Calculations on CaF2-type PtGa$_{2}$ ([001] axis strained uniaxially by +2%) with HSE yield a volume of 17.6 Å³ per atom. As measured, unstrained PtGa2 (Fm-3m) has a volume of 17.21 Å³/atom (diffraction).
With TM, we obtain for MgZrIrIn (F-43m) a volume of 17.7 Å³ per atom.